Calculated properties

* orthorhombic perovskite NaOsO₃: r2SCANh bulk modulus 173 GPa; vs observed: bulk modulus 152 GPa (orthorhombic perovskite, synchrotron XRD compression to 41 GPa)
* marcasite-type FeSe₂ (space group Pnnm, orthorhombic): vdW-DF3-opt2 bulk modulus 128 GPa; vs observed: bulk modulus 121.6 GPa (marcasite-type orthorhombic, single crystal, 300 K, single-crystal X-ray microdiffraction in diamond anvil cell)
* B2 MgAg (space group Pm-3m): vdW-DF-cx bulk modulus 70 GPa; vs observed: bulk modulus 65.5 GPa (beta', single crystal, 300 K, from single-crystal elastic constants)
* cubic BaTiO3 (space group Pm-3m): revPBE+D3 bulk modulus 167 GPa; vs observed: bulk modulus 200 GPa (cubic perovskite)
* wurtzite CdSe (space group P63mc): AM05 bulk modulus 49 GPa; vs observed: bulk modulus 53 GPa (wurtzite)
* Cr₂GaC (space group P6₃/mmc, hexagonal): optB86b-vdW bulk modulus 178 GPa; vs observed: bulk modulus 188 GPa (powder, synchrotron XRD in a diamond anvil cell to 50 GPa)
* InAs: rVV10 bulk modulus 48 GPa; vs observed: bulk modulus 58 GPa
* C16 Zr₂Ni (space group I4/mcm, tetragonal): r2SCAN+D3 bulk modulus 127 GPa; vs observed: bulk modulus 119 GPa (CuAl2 type (C16), extrapolated to 0 K)
* chalcopyrite ZnGeP2 (space group I-42d): optB86b-vdW bulk modulus 78 GPa; vs observed: bulk modulus 79 GPa (energy-dispersive x-ray diffraction in a diamond anvil cell)
* hcp Ru (space group P63/mmc): OFR2 bulk modulus 344 GPa; vs observed: bulk modulus 320.8 GPa (300 K)
* CaO: optB88-vdW bulk modulus 114 GPa; vs observed: bulk modulus 105.9 GPa (polycrystal, 298 K, adiabatic)
* A15 Mo3Si (space group Pm-3n): r2SCANh bulk modulus 278 GPa
* diaspore (AlO(OH)) (space group Pnma, orthorhombic): revTPSS bulk modulus 151 GPa; vs observed: bulk modulus 145.3 GPa (ultrasonics by Haussühl)
* portlandite Ca(OH)₂: vdW-DF3-opt2, Reuss's bound, as under hydrostatic pressure bulk modulus 36 GPa; vs observed: bulk modulus 37.8 GPa (powder, static compression)
* Fe3P (space group I-4): revPBE+D3 bulk modulus 212 GPa; vs observed: bulk modulus 159 GPa (tetragonal schreibersite, powder, 300 K, synchrotron X-ray diffraction in diamond anvil cell)
* siderite (FeCO₃): BEEF-vdW bulk modulus 96 GPa; vs observed: bulk modulus 123.7 GPa (siderite)
* layered LiCoO₂ (space group R3̄m, rhombohedral): optB88-vdW, Reuss's bound, as under hydrostatic pressure bulk modulus 148 GPa; vs observed: bulk modulus 149 GPa
* magnesite (MgCO3) (space group R-3c): DFT-HSE06 bulk modulus 113 GPa; vs observed: bulk modulus 103 GPa (magnesite)
* andradite garnet Ca₃Fe₂Si₃O₁₂: LAK bulk modulus 151 GPa; vs observed: bulk modulus 157 GPa (andradite garnet, adiabatic)
* Mn5Si3-type Ti₅Si₃: RPBE bulk modulus 133 GPa; vs observed: bulk modulus 140 GPa (single crystal, Hill average of elastic constants measured by resonance)
* L12 Zr₃Al: RPBE bulk modulus 95 GPa
* TiOCl (space group Pmmn, orthorhombic): r2SCAN+D3 bulk modulus 42 GPa; vs observed: bulk modulus 31 GPa (orthorhombic layered oxyhalide, ambient-pressure phase, 300 K, synchrotron x-ray powder diffraction)
* FeV₂O₄ (space group Fd3̄m, cubic): r2SCAN+D4 bulk modulus 206 GPa
* monoclinic Cu₂GeS₃ (space group Cc, monoclinic): vdW-DF-cx bulk modulus 82 GPa